## TiO2 (P3221)
PET-OMAD-S (machine-learned potential) results
average volume per atom: 19.6 Å³ per atom
measured: TiO2 (P42/mnm): volume = 10.38 Å³/atom (diffraction)

## EuGa2P2 (#10)
PBE+U results
average volume per atom: 22.5 Å³ per atom